According to vdW-DF3-opt2, Zr2CN in P4/mmm (1 + 1 superlattice) has a bulk modulus of 246 GPa. According to DFT (PBEsol), CoSi in Pnma, orthorhombic has a density of states within about 0.4 eV of the Fermi level of 0.545 states/eV per atom. At the MACE-MPA-0 (machine-learned potential) level, Rh6FeIr in P-3m1, trigonal (SL with (m, n) = (2, 2)) shows a bulk modulus of 259 GPa. At the DFT (PBEsol) level, Au4TiCu in C2/m, monoclinic (SL with (m, n) = (2, 2)) shows a density of 15.71 g/cm³, a mean distance to the nearest neighbour of 2.743 Å, a lattice constant a of 12.39 Å, a lattice constant b of 3.767 Å, a β of the conventional cell of 91.86 ° and a mean distance from Cu to its 12 nearest neighbours of 2.802 Å. According to r2SCAN meta-GGA, ordered Hf0.5Zr0.5GaSn2 in Cmmm, orthorhombic (SL with (m, n) = (1, 1)) has a mean distance from Hf to its 12 nearest neighbours of 3.123 Å. According to HSEsol, ordered Sr0.5Ca0.5AgAs in P-3m1, trigonal has a volume of 22.9 Å³ per atom. At the PET-OMat-S (machine-learned potential) level, ordered Hf0.5Ti0.5Pd3 in P4/mmm, tetragonal (SL with (m, n) = (2, 2)) shows a volume of 15.6 Å³ per atom. At the AFQMC level, InCl in Fm-3m, cubic shows a bulk modulus of 26 GPa. At the PET-OMat-S (machine-learned potential) level, TaSi2 in Fddd, orthorhombic shows a shear modulus (Hill average) of 122.6 GPa, a Young's modulus (Hill average) of 299.4 GPa, a Poisson's ratio (Hill average) of 0.221, a longitudinal speed of sound in a polycrystal of 6.198 km/s, a transverse speed of sound in a polycrystal of 3.708 km/s and an elastic Debye temperature of 498.5 K. Measurements on TaSi2 (P6222) find a Poisson's ratio of 0.1892 (single crystal, resonant ultrasound spectroscopy) and a Debye temperature of 465 K (calorimetric, low-temperature specific heat). Measurements on TaSi2 (P6422) find a shear modulus of 151 GPa (295 K, resonant ultrasound spectroscopy) and a Young's modulus of 359 GPa (295 K, resonant ultrasound spectroscopy). According to DFT-LDA, Zr8Rh2CuAg in Pmmm, orthorhombic (SL with (m, n) = (1, 1)) has a density of states within about 0.4 eV of the Fermi level of 0.689 states/eV per atom. According to r2SCAN meta-GGA, Cu2GeS3 in Imm2, orthorhombic has a lattice constant a of 3.749 Å, a lattice constant b of 11.10 Å, a lattice constant c of 5.273 Å, a density of 4.478 g/cm³, a mean distance to the nearest neighbour of 2.246 Å and a mean distance from S to its 4 nearest neighbours of 2.283 Å. Experiment gives Cu2GeS3 (α, tetragonal) a density of 4.34 g/cm³ (experimental). At the DFT-LDA level, NbAlCo4 in Pmma, orthorhombic (SL with (m, n) = (2, 2)) shows a net magnetic moment of 0.24 μB per atom.